According to DFT (PBEsol), TaNbNi2Si4 (Pmmm) (at 2.5 GPa) has a lattice parameter a of 3.753 Å, a lattice constant b of 4.638 Å, a lattice parameter c of 6.112 Å, a D_calc of 7.861 g/cm^3, a mean nearest-neighbour (NN) spacing of 2.349 Å and a mean Ni-site bond distance (CN = 12) of 2.634 Å.

According to PBE+D3(BJ), LaNbS4 (Cm) (at 1.5 GPa) has a lattice parameter a of 10.72 Å, a lattice constant b of 3.637 Å, a lattice parameter c of 6.920 Å, a D_calc of 4.725 g/cm^3, a mean nearest-neighbour (NN) spacing of 2.411 Å and a shortest bond length from Nb to its first coordination sphere of 2.362 Å.

According to r2SCAN+D3(BJ), ZrGeTe4 (Cmc2_1) has a lattice parameter a of 4.006 Å, a lattice constant b of 16.16 Å, a lattice parameter c of 11.06 Å, a D_calc of 6.257 g/cm^3, a mean nearest-neighbour (NN) spacing of 2.732 Å and a shortest bond length from Ge to its first coordination sphere of 2.682 Å. When ZrGeTe4 (Cmc21) is measured, a = 3.986, b = 15.95, c = 11.021 Å (orthorhombic layered, single crystal XRD, on the paper's own axes).

According to DFT (PBEsol), Nb3Mo3PtAl (Pmm2) (-2% uniaxial strain along [100]) has a lattice parameter a of 4.929 Å, a lattice constant b of 5.071 Å, a lattice parameter c of 5.042 Å, a D_calc of 10.39 g/cm^3, a mean nearest-neighbour (NN) spacing of 2.563 Å and a shortest bond length from Mo to its first coordination sphere of 2.447 Å.

According to DFT (r2SCAN), WCo3PtNi3 (P-4m2) (-1% uniaxial strain along [110]) has a lattice parameter a of 3.631 Å, a lattice parameter c of 7.164 Å, a D_calc of 12.87 g/cm^3, a mean nearest-neighbour (NN) spacing of 2.531 Å, a shortest bond length from W to its first coordination sphere of 2.523 Å and a d_max from W to its first coordination shell of 2.579 Å.

According to DFT (PBEsol), Hf2ZrMoN4 (P3m1) (at 2.5 GPa) has a lattice parameter a of 3.030 Å, a lattice parameter c of 11.34 Å, a D_calc of 11.05 g/cm^3, a mean nearest-neighbour (NN) spacing of 2.229 Å, a shortest bond length from Zr to its first coordination sphere of 2.300 Å and a d_max from Zr to its first coordination shell of 2.319 Å.

According to PBE+D3(BJ), HfSiTe (P4/nmm) (-3% uniaxial strain along [110]) has a lattice parameter a of 3.583 Å, a lattice parameter c of 9.722 Å, a D_calc of 8.894 g/cm^3, a mean nearest-neighbour (NN) spacing of 2.703 Å, a shortest bond length from Te to its first coordination sphere of 2.854 Å and a d_max from Te to its first coordination shell of 2.919 Å. In the lab, unstrained HfSiTe (P4/nmm) shows a = 3.67, c = 9.73 Å and a density of 8.47 g/cm³ (calculated from lattice parameters).

According to r2SCAN+D3(BJ), Ta2TiMoS8 (Pmm2) has a lattice parameter a of 3.272 Å, a lattice constant b of 12.19 Å, a lattice parameter c of 5.730 Å, a D_calc of 5.539 g/cm^3, a mean nearest-neighbour (NN) spacing of 2.435 Å and a shortest bond length from Ta to its first coordination sphere of 2.451 Å.

At the DFT (PBE) level, an isolated sheet of PbO shows a lattice parameter a of 4.048 Å, a mean nearest-neighbour (NN) spacing of 2.352 Å and a vertical height h between the lowest and highest atoms of 2.396 Å.

According to DFT (PBEsol), La2HgPbSi2 (Imm2) has a lattice parameter a of 4.378 Å, a lattice constant b of 4.565 Å, a lattice parameter c of 15.15 Å, a D_calc of 8.133 g/cm^3 and a mean nearest-neighbour (NN) spacing of 2.793 Å.

According to DFT (PBEsol), CdAl2Se2Te2 (C2) (-1.5% biaxial strain in the (001) plane) has a lattice parameter a of 8.178 Å, a lattice constant b of 10.99 Å, a lattice parameter c of 5.937 Å, a D_calc of 4.906 g/cm^3, a mean nearest-neighbour (NN) spacing of 2.501 Å and a shortest bond length from Al to its first coordination sphere of 2.407 Å.

According to rev-vdW-DF2, VReS4 (P-3m1) (at 0.5 GPa) has a lattice parameter a of 3.153 Å, a lattice parameter c of 23.43 Å, a D_calc of 6.015 g/cm^3 and a mean nearest-neighbour (NN) spacing of 2.372 Å.

At the DFT (PBEsol) level, La3Ni4Si4 (Immm) (+1% biaxial strain in the (001) plane) shows a lattice parameter a of 4.112 Å, a lattice constant b of 4.186 Å, a lattice parameter c of 23.15 Å, a D_calc of 6.364 g/cm^3, a mean nearest-neighbour (NN) spacing of 2.545 Å and a shortest bond length from Ni to its first coordination sphere of 2.335 Å. Measurements on La3Ni4Si4 (Immm) find a = 4.13, b = 4.176, c = 23.578 Å (X-ray diffraction, on the paper's own axes).

According to DFT (PBE), TaWSi4 (C2/m) (+2.4% biaxial strain in the (010) plane) has a lattice parameter a of 8.860 Å, a lattice constant b of 3.192 Å, a lattice parameter c of 6.672 Å, a D_calc of 9.059 g/cm^3, a mean nearest-neighbour (NN) spacing of 2.666 Å and a shortest bond length from Si to its first coordination sphere of 2.658 Å.

According to PBE+U, CdMn3Rh8O16 (P-4m2) has a lattice parameter a of 6.199 Å and a lattice parameter c of 8.774 Å.

At the DFT (PBEsol) level, Sc2O3 (R3m) (+1.2% uniaxial strain along [11-20]) shows a lattice parameter a of 3.379 Å, a lattice parameter c of 18.18 Å, a D_calc of 3.786 g/cm^3, a mean nearest-neighbour (NN) spacing of 2.040 Å, a shortest bond length from Sc to its first coordination sphere of 1.968 Å and a d_max from Sc to its first coordination shell of 2.259 Å. Experimentally, unstrained Sc2O3 (cubic, Ia-3) has a density of 3.86 g/cm³ (293 K).

At the DFT (PBEsol) level, Si7C4Ge3 (R3m) (at 3 GPa) shows a lattice parameter a of 3.002 Å, a lattice parameter c of 73.37 Å, a D_calc of 4.024 g/cm^3 and a mean nearest-neighbour (NN) spacing of 2.048 Å.

According to DFT (PBEsol), ZrTi5N6 (C2/m) (+0.5% uniaxial strain along [100]) has a lattice parameter a of 5.263 Å, a lattice constant b of 9.059 Å, a lattice parameter c of 5.227 Å, a D_calc of 5.864 g/cm^3, a mean nearest-neighbour (NN) spacing of 2.093 Å and a shortest bond length from N to its first coordination sphere of 2.066 Å.

According to DFT (PBEsol), Nb5C2N3 (R-3m) (at 4 GPa) has a lattice parameter a of 3.100 Å, a lattice parameter c of 38.20 Å, a D_calc of 8.311 g/cm^3, a mean nearest-neighbour (NN) spacing of 2.180 Å, a shortest bond length from C to its first coordination sphere of 2.165 Å and a d_max from C to its first coordination shell of 2.167 Å.

According to DFT (PBE), Au3In2 (P-3m1) (+2% biaxial strain in the (0001) plane) has a lattice parameter a of 4.789 Å, a lattice parameter c of 5.686 Å, a D_calc of 12.06 g/cm^3, a mean nearest-neighbour (NN) spacing of 2.829 Å, a shortest bond length from In to its first coordination sphere of 2.793 Å and a d_max from In to its first coordination shell of 3.462 Å. In experiments on unstrained Au3In2 (P-3m1), a = 4.537, c = 5.659 Å (X-ray diffraction).

According to DFT (PBE), W3CrO12 (Pmmm) has a lattice parameter a of 3.792 Å, a lattice constant b of 5.326 Å, a lattice parameter c of 10.66 Å, a D_calc of 6.136 g/cm^3 and a mean nearest-neighbour (NN) spacing of 1.873 Å.

At the DFT (PBEsol) level, NbPS (Immm) (+1% uniaxial strain along [100]) shows a lattice parameter a of 3.430 Å, a lattice constant b of 4.679 Å, a lattice parameter c of 11.85 Å, a D_calc of 5.449 g/cm^3, a mean nearest-neighbour (NN) spacing of 2.448 Å and a shortest bond length from P to its first coordination sphere of 2.225 Å. As measured, NbPS (Immm) has a = 3.438, b = 4.725, c = 11.88 Å (diffraction, on the paper's own axes). As measured, unstrained NbPS (Immm) has a density of 5.29 g/cm³ (powder).

According to DFT (PBEsol), Ga3AlB2N6 (Cm) (at 4 GPa) has a lattice parameter a of 11.02 Å, a lattice constant b of 2.958 Å, a lattice parameter c of 6.981 Å, a D_calc of 5.170 g/cm^3, a mean nearest-neighbour (NN) spacing of 1.695 Å and a shortest bond length from N to its first coordination sphere of 1.539 Å.

According to rVV10, CdSnO2 (P4/nmm) (at 2 GPa) has a lattice parameter a of 4.063 Å, a lattice parameter c of 7.847 Å, a D_calc of 6.746 g/cm^3, a mean nearest-neighbour (NN) spacing of 2.247 Å, a shortest bond length from O to its first coordination sphere of 2.229 Å and a d_max from O to its first coordination shell of 2.303 Å.

According to DFT-LDA, GaAlSb2 (P3m1) (at 20 GPa) has a lattice parameter a of 3.979 Å, a lattice parameter c of 6.630 Å, a D_calc of 6.213 g/cm^3, a mean nearest-neighbour (NN) spacing of 2.449 Å and a mean Sb-site bond distance (CN = 4) of 2.454 Å.

According to DFT (r2SCAN), HfGe2TiO8 (C2/m) (+2% biaxial strain in the (010) plane) has a lattice parameter a of 9.336 Å, a lattice constant b of 5.880 Å, a lattice parameter c of 4.679 Å, a D_calc of 6.461 g/cm^3, a mean nearest-neighbour (NN) spacing of 1.934 Å and a shortest bond length from Ti to its first coordination sphere of 1.932 Å.

According to PBE+D3(BJ), VPt2Se6 (C2/m) (-4.5% biaxial strain in the (001) plane) has a lattice parameter a of 18.20 Å, a lattice constant b of 3.494 Å, a lattice parameter c of 5.488 Å, a D_calc of 8.707 g/cm^3, a mean nearest-neighbour (NN) spacing of 2.495 Å and a shortest bond length from Pt to its first coordination sphere of 2.493 Å.

According to DFT (PBE), InGaAl4N6 (Cm) (-2% biaxial strain in the (010) plane) has a lattice parameter a of 11.60 Å, a lattice constant b of 3.251 Å, a lattice parameter c of 7.461 Å, a D_calc of 4.596 g/cm^3, a mean nearest-neighbour (NN) spacing of 1.906 Å and a shortest bond length from In to its first coordination sphere of 2.080 Å.

At the DFT (PBE) level, Zr2Co12AlSn11 (P-6m2) shows a lattice parameter a of 5.306 Å and a lattice parameter c of 17.03 Å.

At the DFT (r2SCAN) level, ThCr2Si2-type LaPd2As2 (+4.5% biaxial strain in the (001) plane) shows a lattice parameter a of 4.524 Å, a lattice parameter c of 9.923 Å, a D_calc of 8.203 g/cm^3, a mean nearest-neighbour (NN) spacing of 2.701 Å, a shortest bond length from As to its first coordination sphere of 2.500 Å and a d_max from As to its first coordination shell of 2.575 Å.

According to DFT (PBE), PbSb2O6 (P-31m) (at 4.5 GPa) has a lattice parameter a of 5.345 Å, a lattice parameter c of 5.284 Å, a D_calc of 6.944 g/cm^3, a mean nearest-neighbour (NN) spacing of 2.071 Å, a shortest bond length from O to its first coordination sphere of 2.013 Å and a d_max from O to its first coordination shell of 2.013 Å. In experiments on PbSb2O6 (PbSb2O6 type, P-31m) at ambient pressure, a = 5.3, c = 5.37 Å.

At the DFT (PBE) level, Y5Fe2Co3Ge (Cmcm) shows a lattice parameter a of 4.144 Å, a lattice constant b of 10.19 Å and a lattice parameter c of 20.36 Å.